DFT results

KMgP (P4/nmm) by GW (G0W0 from PBE) => calculated band gap 2.3 eV
MoO4Sr2 (I4/mmm), in the unit cell of Sr2VO4 by DFT (r2SCAN) => electronic density of states near the Fermi level (within about 0.2 eV) 0.285 states/eV per atom
Hf3S8V (P-3m1), (0001) in-plane biaxial strain of -2% by HSE03 => maximum local spin moment 1.225 Bohr magnetons
C2GeHf2Sn (Imm2) by DFT (PBE) (remark: doubtful: it includes the strain energy of another functional's geometry) => formation energy from the elements 0.1 eV per atom
INaO4 (I41/a), under uniaxial strain of +1.2% in the [110] direction by CHGNet 0.3.0 (machine-learned potential) => cell volume per atom 14 A^3/atom [experimental value: unstrained INaO4 (I41/a): volume = 14.18 Å³/atom (diffraction)]
AlGa3N4 (P-43m), (001) in-plane biaxial strain of +1% by PET-OMat-S (machine-learned potential) => cell volume per atom 12 A^3/atom
BaO6SrTi2 (Fm-3m), under uniaxial strain of +1.5% in the [111] direction by rigid-ion Morse (force field) => E_strain 2.626 meV atom⁻¹, longitudinal stress in uniaxial tension (+) or compression (−) 4.486 GPa
Al2Si2Sr (P-3m1) by DFT (PBE) => electronic density of states near the Fermi level (within about 0.2 eV) 0.133 states/eV per atom
O6TeW (P4/mmm), at 10 gigapascals by DFT (r2SCAN) => relative volume change -3.865 %
As2Nb3P2Ta (Cm) by DFT (LDA) => electronic density of states near the Fermi level (within about 0.2 eV) 0.174 states/eV per atom
Ga2In2SSe3 (P3m1) by PBE+D3(BJ) => formation energy from the elements -0.5 eV per atom
orthorhombic tridymite (SiO2) (C2221), +3% uniaxial strain along [010], other dimensions held by HSE06@PBE => calculated lowest direct bandgap 7.330 eV [experimental value: unstrained SiO2 (P42/mnm): optical gap = 8.75 eV (single crystal, 290 K, optical absorption threshold)]